Task: estimate the a hybrid's calculation of manganese's light (HSE06 ΔSCF on r2SCAN+U's structure, scaled to measurement) result for BaCdGeS4 (#40) (ion: Mn2+).
Answer: Mn²⁺ photoluminescence (PL) energy 1.83 eV

Task: estimate the HSE06+D3 result for AlOCl (#59).
Answer: V/N 14.4 A^3/atom
Measurements on AlOCl (Pmmn) find a volume of 16.71 Å³/atom (diffraction).

Task: estimate the r²SCAN result for the (112) surface of Th3Rh2B2C3 (I4/mmm).
Answer: workfunction 3.21 eV

Q: What does r²SCAN give for Li3(SO4)Cl (#129)?
A: The density is 2.53 g/cm3, the E_hull (compound itself excluded from the hull) is 20 meV atom⁻¹ and the atomisation energy per atom is 4.29 eV atom⁻¹.

Task: estimate the r²SCAN result for Mg3Pt2AuIn3 (#189).
Answer: density 9.66 g/cm3, atomisation energy per atom 3.56 eV atom⁻¹ and electronic DOS g(E_F) 0.288 per eV per atom

Task: estimate the r²SCAN result for LiZn2AlSe4 (#82).
Answer: density 4.39 g/cm3, E_hull (compound itself excluded from the hull) 13 meV atom⁻¹ and atomisation energy per atom 3.32 eV atom⁻¹

Q: What does r2SCAN-D4 give for H-form Si-substituted ATS-type BPO4?
A: The NH3 binding energy is 135 kJ mol⁻¹, the H2O binding energy is 64.9 kJ mol⁻¹ and the PH3 binding energy is 46.7 kJ mol⁻¹.

Q: What does r2SCAN+rVV10 give for the (10-11) face of BaAlSi (#187)?
A: The E_surf is 0.79 J/m^2.